{"compound": "CeSi (010)", "space_group": "Pnma, orthorhombic", "system": "film thickness 3.8 Å", "method": "DFT-PBEsol", "DOS near EF (about ±0.2 eV) [states/eV per atom]": 3.526, "spin polarization around the Fermi energy [%]": 95.24, "highest spin moment of any atom [μB]": 0.879}
{"compound": "bcc Fe", "method": "DFT-r2SCAN", "DOS near EF (about ±0.2 eV) [states/eV per atom]": 0.706, "Fermi-surface average of vF [10⁵ m/s]": 4.533, "spin polarization around the Fermi energy [%]": -65.42, "highest spin moment of any atom [μB]": 2.768, "lab value": "ordered moment = 2.2 μB (for Fe, neutron scattering)"}